Simulation summary

MACE-MPA-0 (machine-learned potential) gives Mg6CuO7 in R-3m a volume of 9.7 Å³ per atom. DFT (PBEsol) predicts that Zr2Ni in I4/mcm (under 1.5 GPa pressure) has a calculated band gap of 0.00 eV. Measurements on Zr2Ni (I4/mcm) at ambient pressure find a band gap of 0 eV (a metal, no gap). DFT (PBEsol) gives V3Se4 in C2/m (FM ordering) a formation energy of -0.78 eV per atom. PBE+D3(BJ) gives VSnS4 in P3m1 ((0001) in-plane biaxial strain of -0.75%) a largest spin moment on one atom of 1.064 μB, an energy relative to the unstrained cell of 1.293 meV/atom and a mean in-plane stress, positive in tension of -1.272 GPa. DFT (PBE) gives MoC in F-43m a calculated band gap of 0.00 eV. In the lab, MoC (phase not stated) shows a band gap of 0 eV (a metal, no gap). PBE+D3(BJ) predicts that antimony sulfobromide in Pnma ((010) in-plane biaxial strain of +2%) has a longest distance from Sb to its first shell of neighbours of 2.940 Å and a strain normal to the (010) plane of -0.735 %. DFT (LDA) gives monoclinic hafnium oxide (remark: doubtful: it includes the strain energy of another functional's geometry) a formation energy of -4.05 eV per atom. As measured, it has a formation enthalpy of -1144.7 kJ/mol (monoclinic, 298 K). PW91 gives MoAg in Cmmm (+2.4% biaxial strain in the (010) plane) (remark: doubtful: it relaxed to a cell whose proportions differ from the given one's by over 8%) a volume of 16.8 Å³ per atom. DFT (r2SCAN) gives Nb3VC2N2 in R3m a formation energy of -0.89 eV per atom. r²SCAN+rVV10 gives Ni5Au7AgSn3 in Amm2 a density of states within about 0.4 eV of the Fermi level of 0.593 states/eV per atom. DFT (r2SCAN) predicts that ordered Ga0.2Al0.8P in Imm2 (-0.5% [010] uniaxial strain) has a calculated smallest direct gap of 1.964 eV. LDA+U predicts that calcite-type iron carbonate (FM ordering) has a magnetic moment of 0.80 μB per atom. DFT (PBEsol) predicts that a free-standing 2D crystal of niobium dioxide has a mean distance to the nearest neighbour of 2.063 Å, a height between the outermost atoms of 2.338 Å, a lattice constant a of 2.945 Å and a mean distance from the Nb site to its 6 nearest neighbours of 2.063 Å. DFT (r2SCAN) gives Cd2YCP in P4mm a formation energy of -0.11 eV per atom. PBE+U predicts that LuCuNiO4 in C2/c has a largest spin moment on one atom of 1.750 μB. SCAN predicts that Fe2PtNi in P2/m has a magnetic moment of 1.73 μB per atom. rev-vdW-DF2 predicts that omega-zirconium (remark: without LO-TO splitting) has a highest zone-center phonon of 144 cm⁻¹. PBE+D3(BJ) predicts that In9Ga3Se6TeS5 in P31m ((0001) in-plane biaxial strain of -1%) has a strain normal to the (0001) plane of 0.610 %. DFT (PBEsol) predicts that Zn2SnGeO6 in R3 (+2.25% biaxial strain in the (0001) plane) has a calculated band gap of 1.53 eV. WC gives PbBi5 in P-62m (at 6 GPa) (remark: doubtful) a density of states within about 0.2 eV of the Fermi level of 0.520 states/eV per atom. DFT (r2SCAN) predicts that hcp Al in P63/mmc (remark: without LO-TO splitting) has a highest zone-center phonon of 334 cm⁻¹. MACE-MPA-0 (machine-learned potential) predicts that PdCoSi4 in R-3m has a volume of 14.5 Å³ per atom. MACE-MPA-0 (machine-learned potential) gives CoRh2CuAl8 in Cmmm a bulk modulus of 125 GPa. DFT (PBEsol) gives YGe2NbO8 in I-4 (+2% [100] uniaxial strain) an energy relative to the unstrained cell of 3.284 meV/atom and a uniaxial stress, positive in tension of 5.274 GPa.